Calculated properties

[PET-OMat-S (machine-learned potential)] AgTi2 (I4/mmm) (remark: without LO-TO splitting): ω_max(Γ) = 282 cm⁻¹
[PBE+D3(BJ)] ordered TiI1.5Br1.5 (Pm), on the lattice of Zr2I3Br3: electronic DOS in a window of about ±0.2 eV centered on the Fermi energy = 0.848 states/eV per atom, electron spin polarization in an energy window around EF = 77.74 %, maximum local spin moment = 0.406 Bohr magnetons
[vdW-DF-cx] MgZn5O6 (R3), +2% biaxial strain in the (0001) plane, other dimensions held: computed direct band gap = 1.152 eV
[PBE] B2 AuZn (Pm-3m): volume per atom = 16.1 Å3/atom; vs expt.: volume 15.58 Å³/atom (diffraction)
[revTPSS] Pd2Co2RuSi10 (I4mm), at 12 GPa: electronic DOS in a window of about ±0.4 eV centered on the Fermi energy = 0.270 states/eV per atom
[PBE] NbHfC2 (P4/mmm), +0.8% biaxial strain in the (100) plane: minimum optical phonon frequency ω_min at the Γ point (imaginary modes negative) = 180.7 cm⁻¹
[PET-MAD-S 1.6 (machine-learned potential)] Ge2InGaTe5 (P3m1) (remark: doubtful: it includes the strain energy of another functional's geometry): formation energy = -0.18 eV/atom
[PET-OMAD-S (machine-learned potential)] rubidium calcium fluoride (Pm-3m): volume per atom = 17.5 Å3/atom; vs expt.: volume 17.56 Å³/atom (diffraction)
[PBE+U] Al3GdBC2 (P63mc): computed k-mesh bandgap (can be wider than the actual bandgap, values under 0.1 eV given as 0) = 0.00 eV
[SevenNet-0 (machine-learned potential)] CaSrTi2O6 (Fm-3m): formation energy = -3.15 eV/atom
[HSE06@PBE] WHfO5 (Pmn21), -3.6% uniaxial strain along [100]: computed Eg = 2.67 eV
[PBE] InNi2Sb (Pmn21), +2% uniaxial strain along [100]: maximum first-shell bond length around antimony = 2.654 Å, average transverse strain = -1.369 %